PET-OMAD-S (machine-learned potential) run on K2SnSeTe (P2_1/m) finished: G_VRH = 9.53 GPa, isotropic Young's modulus in the Voigt–Reuss–Hill (VRH) scheme = 23.46 GPa, maximum phonon frequency at Γ (simulation cell) = 216.0 cm⁻¹, ν (Hill average) = 0.231, isotropic aggregate VP = 2.792 km/s, speed of sound (shear waves, polycrystal) = 1.651 km/s
PBEsol run on L12 triiron aluminide finished: cell volume per atom = 11.7 Å³/atom
PBEsol run on Ru3Pt2Ni (010) (Cm), 6.8 Å slab finished: work function = 4.90 eV
r2SCAN run on In3BNP3 (Cm) finished: K0 = 96 GPa
HISS run on Hf3Zr3Ti2N8 (Cm), neutral nitrogen vacancy (V_N) (next to 2 Hf, 2 Ti and 2 Zr), supercell of 48 atoms finished: electronic density of states near the Fermi level (within about 0.4 eV) = 0.289 states/eV per atom
PBEsol+DMFT run on Mg2VI6 (C2/m) finished: max. long-lived d moment (PM state) = 3.020 μB, largest instantaneous d-shell magnetic moment = 3.109 μB
optB88-vdW run on FeAg3C6N6 (P-31m) finished: electronic density of states near the Fermi level (within about 0.4 eV) = 0.391 states/eV per atom, spin polarization near the Fermi level = -52.47 %, largest on-site spin moment = 0.747 μB
r2SCAN run on Pd8SnSb2 (C2/m), (110) surface, 7.8 Å film finished: average nearest-neighbour interatomic distance = 2.614 Å, film thickness t from the outermost nuclear positions = 7.488 Å, shortest interatomic contact = 2.580 Å
r2SCAN run on W3Cr2 (P4/mmm), (110) surface, 6.4 Å film finished: work function = 4.89 eV
PBEsol run on MgHfZr6 (P4/mmm), neutral zirconium antisite on the hafnium site (Zr_Hf), supercell of 32 atoms finished: electronic density of states near the Fermi level (within about 0.4 eV) = 1.190 states/eV per atom
PBEsol run on IrPtNi2Al4 (Cm) finished: electronic density of states near the Fermi level (within about 0.4 eV) = 0.435 states/eV per atom
PBEsol run on ZrPdAg (I4mm) finished: electronic density of states near the Fermi level (within about 0.2 eV) = 0.475 states/eV per atom, average electron speed at the Fermi level = 4.466 10⁵ m/s
PBEsol run on Y2NBi (P4/nmm) finished: cell volume per atom = 22.7 Å³/atom
HSE06+D3 run on aluminum chloride (R-3) finished: cell volume per atom = 23.1 Å³/atom; vs measured: AlCl3 (C2/m): volume = 22.09 Å³/atom (diffraction)
PET-MAD-S 1.6 (machine-learned potential) run on Au2ZnAt4 (P-42m), copper atom occupying a zinc lattice site (Cu_Zn), 1 in every 4 substituted finished: substitution energy E_sub = 0.86 eV
r2SCAN+D3(BJ) run on BiTe2Br4 (P-1) finished: E_form = -0.69 eV per atom
HISS run on NbPdGa (110) (I4mm), 8.2 Å slab finished: calculated bandgap energy = 0.00 eV
r2SCAN run on CrFeSb4 (P2/m), (110) surface, 5.5 Å film finished: average nearest-neighbour interatomic distance = 2.448 Å, film thickness t from the outermost nuclear positions = 3.594 Å, shortest interatomic contact = 1.968 Å
PBEsol run on Ta5Mo (C2/m), scandium atom occupying a tantalum lattice site (Sc_Ta) (site 3 of 3), 1 in every 20 substituted finished: electronic density of states near the Fermi level (within about 0.4 eV) = 1.103 states/eV per atom
HSE06 run on CrSnO2 (P6_3/mmc), neutral tin antisite on the chromium site (Sn_Cr), relative to the pure elements, supercell of 32 atoms (remark: doubtful: it includes the strain energy of another functional's geometry) finished: formation energy E_f = 2.79 eV
HSE06 run on ScZrTaO6 (100) (P4_2nm), 7.2 Å slab finished: average nearest-neighbour interatomic distance = 1.951 Å, film thickness t from the outermost nuclear positions = 6.845 Å, shortest interatomic contact = 1.859 Å
HSE06+D3 run on HfPt2S6 (R-3), sheet, 1 layer finished: calculated min. direct gap = 2.517 eV, mh* (harmonic average over directions) = 0.833 m0
HISS run on KHSe3 (P-1), (100) surface, 6.3 Å film finished: electron affinity χ = 3.04 eV
HSE06 run on SrV2O6 (C2/m), (110) surface, 13.4 Å film (remark: doubtful: the cells may differ in a second way, such as a distortion that only some of them made, so their differences needn't come from the stated change) finished: calculated min. direct gap = 3.881 eV